First-principles data

Task: estimate the PBE0@PBE result for the (100) polar orthorhombic zirconia surface (5.3-Å-thick slab).
Answer: calculated direct gap Eg,dir 6.383 eV
Measurements on bulk ZrO2 (monoclinic, P21/c) find a smallest direct gap of 5.3 eV (electron energy loss spectroscopy).